- CoTiGe<sub>2</sub>Si<sub>2</sub> (R3m), neutral interstitial Ti, 24-atom supercell, elemental reference states: optB88-vdW (remark: doubtful: it includes the strain energy of another functional's geometry) defect formation enthalpy ΔH<sub>f</sub> 0.5 eV
- SnCu<sub>2</sub>Ag (P-6m2), substitutional In on the Sn site, substituted fraction x = 1/8: DFT (r2SCAN) DOS near E<sub>F</sub> (about ±0.4 eV) 0.388 states/eV per atom
- ordered Hf<sub>0.5</sub>Ti<sub>0.5</sub>SeTe (P2/m), substitutional I on the Se site, substituted fraction x = 1/8: MACE-MPA-0 (machine-learned potential) (remark: doubtful: it includes the strain energy of another functional's geometry) substitutional energy 0.2 eV
- Janus SnSSe, freestanding sheet, number of layers: 2: DFT-LDA calculated VBM–CBM gap 0.8 eV [experiment: SnSSe (alloy, P-3m1): band gap = 1.59 eV (nanostructure, diffuse reflectance)]
- cristobalite-type BPO<sub>4</sub>: DFT (PBEsol) average ε<sub>∞</sub> 2.634, static refractive index n(0) averaged over directions 1.623, birefringence (n<sub>e</sub> − n<sub>o</sub>) 0.007 [experiment: electronic permittivity = 2.7 (tetragonal I-4, single crystal, in the basal plane, 300 K, FTIR reflectivity), refractive index = 1.597 (high-cristobalite type, at 589 nm, mean index), size of the birefringence = 0.0056 (at 589 nm)]
- Co<sub>2</sub>NbScSb<sub>2</sub> (R3m), (11-20) slab, d<sub>slab</sub> = 4.2 Å: DFT-LDA specific surface energy 1.9 J/m^2
- tetragonal Ni<sub>2</sub>BaAs<sub>2</sub> (I4/mmm), (101) slab, d<sub>slab</sub> = 7.7 Å: DFT (PBEsol) DOS near E<sub>F</sub> (about ±0.2 eV) 0.675 states/eV per atom
- L12 FeNi<sub>3</sub> (Pm-3m), (111) slab, d<sub>slab</sub> = 8.2 Å: WC (remark: doubtful) spin polarisation in the vicinity of the Fermi level -65.70 %
- ordered AlP<sub>0.5</sub>As<sub>0.5</sub> (R3m), (11-20) slab, d<sub>slab</sub> = 7.9 Å: PBE+D4 conduction band minimum below the vacuum level 4.3 eV
- ordered W<sub>0.5</sub>Mo<sub>0.5</sub>Si<sub>2</sub> (C2/m), neutral vacant Si site (next to 3 Mo, 5 Si and 2 W), 36-atom supercell, elemental reference states: DFT (PBE) (remark: doubtful: it includes the strain energy of another functional's geometry) defect formation enthalpy ΔH<sub>f</sub> 2.5 eV
- SiO<sub>2</sub>, (110) slab, film thickness ~9 Å: DFT (PBEsol) unit-cell parameter a 2.679 angstrom, b 5.935 angstrom, avg. NN distance r<sub>NN</sub> 1.736 angstrom, thickness between the outermost atoms 8.271 angstrom
- HfBaTe<sub>3</sub> (Pnma): PBE0@PBE calculated VBM–CBM gap 1.5 eV